ScInN2, (010)-oriented film, about 8 Å thick ({110} on the underlying cubic axes), with Al for the outermost Sc; GGA-PBEsol; work function φ: 4.96 eV
BaPtSi3 (I4mm), (100) surface, 4.4 Å film; GGA-PBEsol; work function φ: 3.56 eV
rock-salt InAs (Fm-3m), (001) surface, 17.3 Å film; PBE+D3(BJ); work function φ: 4.55 eV; vs lab value: InAs (phase not stated): work function 4.5 eV (2e+17 carriers per cm³, 4 K, electron field emission)
SrSnP, (001)-oriented film, about 9 Å thick (on the ordered crystal's own axes); HSEsol (remark: doubtful: this k-mesh is coarse for a metal); work function φ: 4.65 eV
CuGaAl, (110)-oriented film, about 8 Å thick; GGA-PBE; work function φ: 4.63 eV
BaIn4, (100)-oriented film, about 7 Å thick, with Li for the outermost In; GGA-PBE; work function φ: 2.79 eV
monoclinic tricobalt tetraselenide, (001) surface, 15.8 Å film; rSCAN (remark: doubtful); work function φ: 5.14 eV
B19 MoIr, (100) surface, 11.1 Å film; r2SCAN+rVV10; work function φ: 4.92 eV
TiPtSe3Te, atomically thin sheet; GGA-PBEsol (remark: doubtful); work function φ: 4.48 eV
lutecium (P63/mmc), (0001) surface, 5.5 Å film; GGA-PBEsol; work function φ: 3.31 eV; vs lab value: Lu (P63/mmc): work function 3.3 eV (experimental value quoted from Michaelson's 1977 compilation)
IrInBi (F-43m), (110) surface, 6.8 Å film; r²SCAN; work function φ: 4.38 eV
TaSSe (P21/m), atomically thin sheet, 1 layer; rev-vdW-DF2; work function φ: 5.02 eV
WMo2 (Fmmm), (001) surface, 20.0 Å film; GGA-PBEsol; work function φ: 4.67 eV
Y2Sc2InN5 (C2/m), (100) surface, 9.5 Å film; GGA-PBEsol; work function φ: 3.44 eV
Ti2SeS (Imm2), (100) surface, 8.2 Å film; rVV10; work function φ: 3.96 eV
Cu3Au-type PdCu3, (111) surface, 4.3 Å film; WC; work function φ: 5.04 eV
LaPtGe (I41md), (110) surface, 4.6 Å film; r²SCAN; work function φ: 3.04 eV
CoFe, (010)-oriented film, about 12 Å thick ({110} on the underlying cubic axes); WC; work function φ: 5.03 eV
TiSnSe2Te2 (Pm), atomically thin sheet, 1 layer; LDA (remark: doubtful); work function φ: 5.62 eV
Hf2Au, (001)-oriented film, about 12 Å thick, with Mn for the outermost Hf; r²SCAN; work function φ: 3.63 eV
TaTe4 (P4/mcc), (110) surface, 9.2 Å film; GGA-PBEsol; work function φ: 4.11 eV
MgAl (P2/m), (001) surface, 22.7 Å film; GGA-PBEsol; work function φ: 3.71 eV
LiGa3 (Pm-3m), (111) surface, 9.3 Å film; GGA-PBEsol; work function φ: 4.08 eV
Co2C (Pnnm), (001) surface, 7.1 Å film; RPBE; work function φ: 4.45 eV